Simulation summary

intermetallic Zr₂VRh [P4/mmm] (constrained to the Ta₂VRh lattice) was studied in PET-OMat-S (machine-learned potential) (remark: without LO-TO splitting), where its highest zone-center phonon frequency equals 253 cm-1. Within DFT (PBEsol), Al [P6/mmm] (remark: without LO-TO splitting) is found to have a highest zone-center phonon frequency of 318 cm-1. Within HISS, Sr2Au3Pb [R-3m] (on the lattice of Sr2Au3Ge) (remark: without LO-TO splitting) is found to have a highest zone-center phonon frequency of 173 cm-1. Within DFT (PBEsol), intermetallic Y₃Rh₂Ag [P4/mmm] (+1.5% (001) biaxial strain) (remark: without LO-TO splitting) is found to have a highest zone-center phonon frequency of 198 cm-1. Within DFT (PBEsol), barium silver sulfide (BaAg₂S₂) [P3̄m1] (remark: without LO-TO splitting) is found to have a highest zone-center phonon frequency of 259 cm-1. Within hybrid DFT (HSE06), strontium lanthanum gold phosphide (SrLaAu₂P₂) [P3̄m1] (-2.4% [112̄0] uniaxial strain) (remark: without LO-TO splitting) is found to have a highest zone-center phonon frequency of 267 cm-1. niobium sulfide (NbS₂) [R3̄m] (-1.5% (0001) biaxial strain) was studied in HSE06+D3(BJ) (remark: without LO-TO splitting), where its highest zone-center phonon frequency equals 447 cm-1. Experimentally, unstrained NbS2 (3-layer polytype, R3m) has a highest zone-centre phonon of 450 cm⁻¹ (Raman spectroscopy). Within hybrid DFT (HSE06), intermetallic VAu₇ [Fm3̄m] (constrained to the VRh₇ lattice) (remark: without LO-TO splitting) is found to have a highest zone-center phonon frequency of 314 cm-1. Within DFT (r2SCAN), Sn4Se2STe [Cmmm] (on the lattice of Pb4Se2STe) (remark: without LO-TO splitting) is found to have a highest zone-center phonon frequency of 140 cm-1. Within MACE-MPA-0 (machine-learned potential), PtNiGe2Si2 [R-3m] (-1.2% uniaxial strain along [0001]) (remark: without LO-TO splitting) is found to have a highest zone-center phonon frequency of 267 cm-1. Within DFT (PBEsol), lithium silver arsenide (Li₂AgAs) [P6₃/mmc] (remark: without LO-TO splitting) is found to have a highest zone-center phonon frequency of 424 cm-1. intermetallic SrCa₂Zn₃ [P4/mmm] was studied in DFT (PBEsol) (remark: without LO-TO splitting), where its highest zone-center phonon frequency equals 179 cm-1.